Calculated properties

W2O2I5Br3 (P1) was studied in rVV10, where its shear modulus (Hill average) equals 16.10 GPa, its Young's modulus (Hill average) equals 40.93 GPa, its highest zone-centre vibration of the computed cell equals 794.9 cm⁻¹, its energy of mixing from WOBr4 and WOI4 in the I4 structure equals 2.896 meV/atom and its Poisson's ratio (Hill average) equals 0.271.

Within PET-OMAD-S (machine-learned potential), AlIn3P3Sb (R3m) is found to have a shear modulus (Hill average) of 27.65 GPa, a Young's modulus (Hill average) of 72.00 GPa, an elastic constant C11 of 102.0 GPa, an elastic constant C12 of 40.20 GPa, an elastic constant C13 of 37.33 GPa and an elastic constant C33 of 111.7 GPa.

Ni2CuCo (P2/m) was studied in EAM (force field), where its shear modulus (Hill average) equals 75.54 GPa, its Young's modulus (Hill average) equals 197.1 GPa, its highest zone-centre vibration of the computed cell equals 314.9 cm⁻¹, its energy of mixing from CoNi3 and CoCu3 in the R-3m structure equals 13.30 meV/atom, its Poisson's ratio (Hill average) equals 0.304 and its longitudinal speed of sound in a polycrystal equals 5.489 km/s.

Within PET-OMat-S (machine-learned potential), CuCNSe (P6_3mc) is found to have a shear modulus (Hill average) of 15.24 GPa, a Young's modulus (Hill average) of 40.69 GPa, an elastic constant C11 of 46.66 GPa, an elastic constant C12 of 27.56 GPa, an elastic constant C13 of 22.01 GPa and an elastic constant C33 of 178.9 GPa.

Within MACE-MPA-0 (machine-learned potential), Au4CaP2 (R-3m) is found to have a shear modulus (Hill average) of 6.04 GPa, a Young's modulus (Hill average) of 17.55 GPa, an elastic constant C11 of 66.81 GPa, an elastic constant C12 of 55.93 GPa, an elastic constant C13 of 61.11 GPa and an elastic constant C33 of 78.08 GPa.

Within PET-OMAD-S (machine-learned potential), Ga4C2SSe (I-4) is found to have a shear modulus (Hill average) of 63.67 GPa, a Young's modulus (Hill average) of 157.9 GPa, an elastic constant C11 of 162.7 GPa, an elastic constant C12 of 66.21 GPa, an elastic constant C13 of 73.90 GPa and an elastic constant C33 of 159.3 GPa.

Within PET-OMAD-S (machine-learned potential), Ti4Ir3RhSb4 (P-43m) is found to have a shear modulus (Hill average) of 45.58 GPa, a Young's modulus (Hill average) of 124.5 GPa, a highest zone-centre vibration of the computed cell of 272.2 cm⁻¹, an energy of mixing from TiRhSb and TiIrSb in the F-43m structure of -0.542 meV/atom, a Poisson's ratio (Hill average) of 0.366 and a longitudinal speed of sound in a polycrystal of 4.662 km/s.

magnesium oxide (Fm-3m) was studied in LDA, where its shear modulus (Hill average) equals 136.6 GPa, its Young's modulus (Hill average) equals 324.3 GPa, its elastic constant C11 equals 327.3 GPa, its elastic constant C12 equals 95.61 GPa, its elastic constant C44 equals 152.5 GPa and its Poisson's ratio (Hill average) equals 0.187. In the lab, MgO (Fm-3m) shows a shear modulus of 128 GPa (recommended reference value G0, fully dense), a Young's modulus of 310 GPa (ceramic, typical value), a C11 of 297.1 GPa (rock salt, single crystal, 293 K), a C12 of 93 GPa (cubic), a C44 of 156.1 GPa and a Poisson's ratio of 0.175 (cubic, 293 K, polycrystal average from single-crystal data).

Within PET-MAD-S 1.6 (machine-learned potential), In4YN5 (I-4m2) is found to have a shear modulus (Hill average) of 46.44 GPa, a Young's modulus (Hill average) of 124.5 GPa, an elastic constant C11 of 220.4 GPa, an elastic constant C12 of 60.69 GPa, an elastic constant C13 of 112.5 GPa and an elastic constant C33 of 159.5 GPa.

BiMgKCl6 (P312) was studied in GGA-PBEsol, where its shear modulus (Hill average) equals 6.48 GPa, its Young's modulus (Hill average) equals 17.05 GPa, its elastic constant C11 equals 34.24 GPa, its elastic constant C12 equals 18.90 GPa and its elastic constant C13 equals 10.40 GPa.

Within MACE-MPA-0 (machine-learned potential), NbTi2Zr3N6 (P3m1) is found to have a shear modulus (Hill average) of 120.7 GPa, a Young's modulus (Hill average) of 314.1 GPa, an elastic constant C11 of 414.2 GPa, an elastic constant C12 of 169.9 GPa, an elastic constant C13 of 203.8 GPa and an elastic constant C33 of 385.8 GPa.

Al9NbTi2 (P-3m1) was studied in PET-OMAD-S (machine-learned potential), where its shear modulus (Hill average) equals 56.51 GPa, its Young's modulus (Hill average) equals 143.5 GPa, its highest zone-centre vibration of the computed cell equals 335.0 cm⁻¹, its energy of mixing from TiAl3 and NbAl3 in the Pm-3m structure equals -3.381 meV/atom, its Poisson's ratio (Hill average) equals 0.270 and its longitudinal speed of sound in a polycrystal equals 6.814 km/s.

Zn2Cd3Se2Te3 (Imm2) was studied in Stillinger-Weber (force field), where its shear modulus (Hill average) equals 21.99 GPa, its Young's modulus (Hill average) equals 57.57 GPa, its Poisson's ratio (Hill average) equals 0.309, its longitudinal speed of sound in a polycrystal equals 3.717 km/s, its transverse speed of sound in a polycrystal equals 1.954 km/s and its elastic Debye temperature equals 211.6 K.

Within PET-OMat-S (machine-learned potential), Sn2Pb2SeSTe2 (P2/m) is found to have a shear modulus (Hill average) of 21.68 GPa, a Young's modulus (Hill average) of 55.60 GPa, a highest zone-centre vibration of the computed cell of 159.2 cm⁻¹, a Poisson's ratio (Hill average) of 0.282, a longitudinal speed of sound in a polycrystal of 3.226 km/s and a transverse speed of sound in a polycrystal of 1.776 km/s.

TlK2RbI4 (P2/m) was studied in SevenNet-l3i5 (machine-learned potential), where its shear modulus (Hill average) equals 3.08 GPa, its Young's modulus (Hill average) equals 8.42 GPa, its Poisson's ratio (Hill average) equals 0.369, its longitudinal speed of sound in a polycrystal equals 1.969 km/s, its transverse speed of sound in a polycrystal equals 0.897 km/s and its elastic Debye temperature equals 83.10 K.

trimanganese silicide (Pm-3m) was studied in HISS (remark: doubtful), where its shear modulus (Hill average) equals 49.56 GPa, its Young's modulus (Hill average) equals 115.3 GPa, its elastic constant C11 equals 115.0 GPa, its elastic constant C12 equals 28.21 GPa, its elastic constant C44 equals 54.15 GPa and its Poisson's ratio (Hill average) equals 0.164.

Nb2LaBaO6 (P4/mmm) was studied in MACE-MPA-0 (machine-learned potential), where its shear modulus (Hill average) equals 57.45 GPa, its Young's modulus (Hill average) equals 156.1 GPa, its elastic constant C11 equals 327.6 GPa, its elastic constant C12 equals 115.0 GPa, its elastic constant C13 equals 104.3 GPa and its elastic constant C33 equals 345.9 GPa.

Within PET-OMat-S (machine-learned potential), Ge4SSe2Te (Cmmm) is found to have a shear modulus (Hill average) of 33.34 GPa, a Young's modulus (Hill average) of 82.91 GPa, a Poisson's ratio (Hill average) of 0.243, a longitudinal speed of sound in a polycrystal of 4.243 km/s, a transverse speed of sound in a polycrystal of 2.472 km/s and an elastic Debye temperature of 286.5 K.

Sc3In2P2N3 (C2/m) was studied in PET-OMAD-S (machine-learned potential), where its shear modulus (Hill average) equals 53.85 GPa, its Young's modulus (Hill average) equals 136.2 GPa, its highest zone-centre vibration of the computed cell equals 509.3 cm⁻¹, its Poisson's ratio (Hill average) equals 0.264, its longitudinal speed of sound in a polycrystal equals 5.776 km/s and its transverse speed of sound in a polycrystal equals 3.269 km/s.

Cu10PtCo (C2/m) was studied in EAM (force field), where its shear modulus (Hill average) equals 57.00 GPa, its Young's modulus (Hill average) equals 148.5 GPa, its highest zone-centre vibration of the computed cell equals 289.6 cm⁻¹, its energy of mixing from PtCu5 and CoCu5 in the Cmmm structure equals 5.863 meV/atom, its Poisson's ratio (Hill average) equals 0.303 and its longitudinal speed of sound in a polycrystal equals 4.364 km/s.

ZnCd3Se3Te (Cm) was studied in Stillinger-Weber (force field), where its shear modulus (Hill average) equals 28.48 GPa, its Young's modulus (Hill average) equals 72.84 GPa, its Poisson's ratio (Hill average) equals 0.279, its longitudinal speed of sound in a polycrystal equals 4.028 km/s, its transverse speed of sound in a polycrystal equals 2.231 km/s and its elastic Debye temperature equals 244.2 K.

Mg4ZrAg (P4/mmm) was studied in MACE-MPA-0 (machine-learned potential), where its shear modulus (Hill average) equals 20.28 GPa, its Young's modulus (Hill average) equals 53.84 GPa, its elastic constant C11 equals 81.60 GPa, its elastic constant C12 equals 32.58 GPa, its elastic constant C13 equals 49.51 GPa and its elastic constant C33 equals 51.45 GPa.

AuK4I2Cl (P2/m) was studied in MACE-MPA-0+D3(BJ) (machine-learned potential), where its shear modulus (Hill average) equals 6.83 GPa, its Young's modulus (Hill average) equals 17.94 GPa, its Poisson's ratio (Hill average) equals 0.313, its longitudinal speed of sound in a polycrystal equals 2.669 km/s, its transverse speed of sound in a polycrystal equals 1.393 km/s and its elastic Debye temperature equals 138.2 K.

Within PET-MAD-S 1.6+D3(BJ) (machine-learned potential), SiGe3Te4I4 (P1) is found to have a shear modulus (Hill average) of 9.56 GPa, a Young's modulus (Hill average) of 23.89 GPa, a highest zone-centre vibration of the computed cell of 407.8 cm⁻¹, an energy of mixing from SiTeI and GeTeI in the C2/m structure of 0.390 meV/atom and a Poisson's ratio (Hill average) of 0.250.

Ca2SiGe3O10 (P-1) was studied in MACE-MPA-0+D3(BJ) (machine-learned potential), where its shear modulus (Hill average) equals 66.07 GPa, its Young's modulus (Hill average) equals 170.3 GPa, its highest zone-centre vibration of the computed cell equals 846.5 cm⁻¹, its energy of mixing from CaGe2O5 and CaSi2O5 in the C2/c structure equals 25.59 meV/atom, its Poisson's ratio (Hill average) equals 0.289 and its longitudinal speed of sound in a polycrystal equals 7.011 km/s.

Within MACE-MPA-0 (machine-learned potential), Y2Ti2SiGe (Imma) is found to have a shear modulus (Hill average) of 53.93 GPa, a Young's modulus (Hill average) of 133.2 GPa, a highest zone-centre vibration of the computed cell of 276.6 cm⁻¹, an energy of mixing from YTiGe and YTiSi in the P4/nmm structure of 1.370 meV/atom, a Poisson's ratio (Hill average) of 0.235 and a longitudinal speed of sound in a polycrystal of 5.564 km/s.

Within PET-OMat-S (machine-learned potential), NbNaTe2 (P-6m2) is found to have a shear modulus (Hill average) of 21.72 GPa, a Young's modulus (Hill average) of 56.26 GPa, an elastic constant C11 of 91.03 GPa, an elastic constant C12 of 33.77 GPa, an elastic constant C13 of 22.00 GPa and an elastic constant C33 of 77.42 GPa.

CuPt6Mg (Fm-3m) was studied in GGA-PBEsol, where its shear modulus (Hill average) equals 87.44 GPa, its Young's modulus (Hill average) equals 233.3 GPa, its elastic constant C11 equals 314.7 GPa, its elastic constant C12 equals 193.8 GPa, its elastic constant C44 equals 112.0 GPa and its Poisson's ratio (Hill average) equals 0.334.

magnesium boron nitride (P4/mmm) was studied in GGA-PBEsol, where its shear modulus (Hill average) equals 50.70 GPa, its Young's modulus (Hill average) equals 133.2 GPa, its elastic constant C11 equals 277.4 GPa, its elastic constant C12 equals 21.69 GPa and its elastic constant C13 equals 51.54 GPa.

Within PET-OMat-S (machine-learned potential), NiFeIr2 (I-4m2) is found to have a shear modulus (Hill average) of 114.4 GPa, a Young's modulus (Hill average) of 284.9 GPa, an elastic constant C11 of 277.3 GPa, an elastic constant C12 of 153.7 GPa, an elastic constant C13 of 124.2 GPa and an elastic constant C33 of 317.8 GPa.

Within PET-OMAD-S (machine-learned potential), BiAuRbCs (Ama2) is found to have a shear modulus (Hill average) of 4.67 GPa, a Young's modulus (Hill average) of 12.63 GPa, a Poisson's ratio (Hill average) of 0.353, a longitudinal speed of sound in a polycrystal of 1.780 km/s, a transverse speed of sound in a polycrystal of 0.849 km/s and an elastic Debye temperature of 83.09 K.

Cd4BeSe3Te2 (Imm2) was studied in MACE-MPA-0 (machine-learned potential), where its shear modulus (Hill average) equals 15.61 GPa, its Young's modulus (Hill average) equals 41.79 GPa, its Poisson's ratio (Hill average) equals 0.339, its longitudinal speed of sound in a polycrystal equals 3.471 km/s, its transverse speed of sound in a polycrystal equals 1.713 km/s and its elastic Debye temperature equals 184.9 K.